Computed values

1. Rb2KPOS3 (space group Cm): r²SCAN mean atomic volume 27 Å³/atom
2. ZnPO3I (space group #4): r2SCAN+rVV10 mean atomic volume 19 Å³/atom
3. TlLuTe2 (space group #166): r2SCAN+rVV10 (remark: without LO-TO splitting) highest Γ-point phonon frequency 141 1/cm
4. Fe3Pt2Ga (space group Cmmm): r2SCAN+rVV10 mass density 12.91 g/cm^3, decomposition energy ΔE_d (compound minus competing phases) 47 meV/atom, energy of cohesion 5.32 eV per atom, electronic DOS g(E_F) 0.42 per eV per atom
5. YHfSb (space group #129): r2SCAN+rVV10 mass density 8.70 g/cm^3, energy of cohesion 5.48 eV per atom, electronic DOS g(E_F) 0.781 per eV per atom
6. BiTeBr (space group #62): r2SCAN+rVV10 (remark: without LO-TO splitting) highest Γ-point phonon frequency 154 1/cm [measured: BiTeBr (ambient-pressure layered phase, BiTeI type, P3m1): highest zone-centre phonon = 152 cm⁻¹ (single crystal, 300 K, Raman spectroscopy)]
7. Rb2BiCl3F2 (space group #6): r2SCAN+rVV10 formation energy -2.2 eV per atom
8. gamma-In2S3 (space group P-3m1): optB86b-vdW net magnetization 0.0 μB per atom